Computed values

compound  space group  system  expt.  method  remark  result
CuSrTeO₆  P312, no. 149  neutral Teᵢ center, 27-atom cell, from the pure elements  -  SevenNet-l3i5 (machine-learned potential)  -  formation energy -3.10 eV
Co5Pd3  I4/mmm  -  -  r2SCAN-L  doubtful: it includes the strain energy of another functional's geometry  heat of formation 0.11 eV per atom
SrRu2O6  P-31m  Y substituting for Ru, 25% Y  -  DFT (r2SCAN)  -  a 5.368 Å; cell parameter along the c axis 5.157 Å; average distance from the dopant site to its 6 nearest neighbors 2.205 Å; atomic volume change ΔΩ/Ω_0 4.853 %
BiMg₂Na₃O₆  C2/m, no. 12  neutral Liᵢ center, 36-atom cell, from the pure elements  -  hybrid DFT (HSE06)  doubtful: it includes the strain energy of another functional's geometry  formation energy 0.08 eV
In₂Al₃LiS₄Se₄  P-4, no. 81  -  -  PET-OMAD-S (machine-learned potential)  -  bulk modulus 30 GPa
1T-VS2  P-3m1  -  a = 3.231, c = 5.709 Å (powder, 5 K, synchrotron X-ray diffraction)  rVV10  -  a 3.245 Å; cell parameter along the c axis 5.817 Å
HgZn2S3  R3  -  -  DD-r2SCANH+SOC  -  calculated largest gap near E_F 2.359 eV; calculated highest occupied to lowest unoccupied eigenvalue gap 2.359 eV
Pb5STe4  C2/m  (100) surface, 12.9 Å film  -  DFT (LDA)  -  electron affinity 4.22 eV